Calculated properties

Compound, Space group, Case, Theory, Remark, Result, observed
L10 NiPt, "P4/mmm, #123", "point defect Nb_Ni, site fraction 1/16", HSE06, doubtful: it includes the strain energy of another functional's geometry, substitution energy E_sub -1.65 eV, -
SrCaSe2S2, Pnc2, -, mBEEF, -, electron effective mass 0.52 m0, -
tetragonal TaRh(101), "P4/mmm, #123", 4.6 Å slab, LDA, -, density of electronic states g(E) within roughly 0.2 eV on either side of the Fermi level 1.251 states/eV per atom, -
cubic BaPtGe, "P2₁3, #198", -, PBEsol, -, V/N 25.6 Å^3/atom, volume 25.59 Å³/atom (diffraction)